Simulation summary

formula, symmetry, case, method, remark, result, observed
trigonal Ag5In3, "P-3m1, no. 164", -, DFT (PBE), -, lattice parameter a 3.117 Å; cell parameter along the c axis 20.09 Å; mass per unit volume 8.677 g/cm3; mean nearest-neighbour distance 2.971 Å; shortest interatomic distance 2.896 Å, -
KVSe2, C2/c, "(001) surface, 10.4 Å film", DFT (PBEsol), -, surface energy γ 0.76 J/m2, -
triclinic silicon(IV) oxide (SiO2), "P1, no. 1", "neutral O vacancy (VO) (site 6 of 8), 24-atom simulation cell", HSE06 hybrid DFT, -, calculated widest DOS gap near the Fermi level EF 6.648 eV; calculated occupied-unoccupied gap 6.648 eV, "SiO2 (P3221): optical gap = 8.5 eV (the onset of absorption, not the exciton's peak, at 80 K, by optical absorption, on a single crystal)"
hexagonal BaS3Ta, "P6_3/mmc, no. 194", -, DFT (PBE), -, average DOS within approximately ±0.2 eV of the Fermi level 0.263 states/eV per atom, -
Ba2LaSbO6, R-3, -, DFT (PBE), -, lattice parameter a 6.185 Å; cell parameter along the c axis 14.95 Å, -
hexagonal In5Mg, "P-62m, no. 189", "(10-10) slab, 10.1 Å thick film", PET-OMAD-S (machine-learned potential), -, surface energy γ 0.45 J/m2, -
tetragonal CoFe2Mn, "P4mm, no. 99", "(110) slab, 5.9 Å thick film", r2SCAN meta-GGA, doubtful, work function φ 4.78 eV, -
trigonal AsO6PbSb, "P312, no. 149", "(11-20) slab, 10.4 Å thick film", DFT (PBEsol), doubtful: it includes the strain energy of another functional's geometry, surface energy γ 0.88 J/m2, -
trigonal zirconium oxide sulfide (ZrOS), "P3m1, no. 156", -, rev-vdW-DF2, -, lattice parameter a 3.464 Å; cell parameter along the c axis 4.936 Å; mass per unit volume 4.508 g/cm3; mean nearest-neighbour distance 2.274 Å; average interlayer spacing 4.936 Å, "ZrOS (cubic, P213): density = 4.87 g/cm³"
orthorhombic HfO8TiZr2, "C222, no. 21", -, WC, -, formation energy from the elements -3.48 eV atom⁻¹, -
Pd7Ga3, C2/m, "(010) surface, 6.2 Å film", vdW-DF, -, average DOS within approximately ±0.2 eV of the Fermi level 0.366 states/eV per atom, -
monoclinic Cu2NiSn, "P2_1/m, no. 11", "(010) slab, 4.3 Å thick film", DFT (PBEsol), -, mean nearest-neighbour distance 2.521 Å; extent of the slab's atomic coordinates along the surface normal 2.640 Å; shortest interatomic distance 2.445 Å, -
orthorhombic titanium monosilicide (TiSi), "Cmmm, no. 65", "neutral Si antisite on the Ti site (SiTi), 32-atom simulation cell, Ti-rich chemical potentials", PET-OMat-S (machine-learned potential), -, ΔEf 2.37 eV, -
cubic BiNb6Sb, "Pm-3, no. 200", "neutral Bi antisite on the Nb site (BiNb), 32-atom simulation cell", DFT (PBEsol), -, mean radial shift ⟨Δr⟩ of the defect's first neighbours (negative if inward) 0.066 Å; largest host-atom relaxation distance 0.136 Å, -
tetragonal AlCdCuMn, "P4mm, no. 99", -, DFT-LDA, -, total magnetic moment per atom 0.70 Bohr magnetons per atom, -
trigonal Al3Pt2, "P-3m1, no. 164", "neutral Al vacancy (VAl) (6-fold site), 30-atom simulation cell, Al-rich chemical potentials", PET-MAD-S 1.6 (machine-learned potential), -, ΔEf 2.38 eV, -
rhombohedral HfSe4Zr, "R-3m, no. 166", "(11-20) slab, 9.9 Å thick film", DFT (PBEsol), -, work function φ 4.95 eV, -
trigonal Cd3S2Se, "P3m1, no. 156", -, MS2, -, calculated widest DOS gap near the Fermi level EF 1.035 eV; calculated occupied-unoccupied gap 1.035 eV, -
monoclinic Br2NbSSe, "C2/m, no. 12", -, r2SCAN+D3(BJ), -, lattice parameter a 6.645 Å; b-axis length 11.55 Å; cell parameter along the c axis 6.877 Å; mass per unit volume 4.886 g/cm3; mean nearest-neighbour distance 2.458 Å; lattice angle β of the conventional cell 110.5 °, -
TiSiO4, I-4, "Ag substituting for Si, 1 in 4", vdW-DF-cx, -, total spin magnetic moment of the cell 1 Bohr magnetons; largest on-site spin moment 0.168 Bohr magnetons, -
rhombohedral InO3Sc, "R3c, no. 161", "(11-20) slab, 8.1 Å thick film", DFT (PBEsol), -, surface energy γ 1.41 J/m2, -
Fe5CoRhPd3, P4mm, -, PET-OMat-S (machine-learned potential), -, compression modulus 152 GPa, -
Ga3YN4, P-43m, "neutral Ga-on-Y antisite, 32-atom cell, from the pure elements", PET-OMAD-S (machine-learned potential), -, ΔEf 1.01 eV, -
trigonal AlB2GaN4, "P3m1, no. 156", "(11-20) slab, 7.2 Å thick film", optB88-vdW, -, ionization potential 5.38 eV, -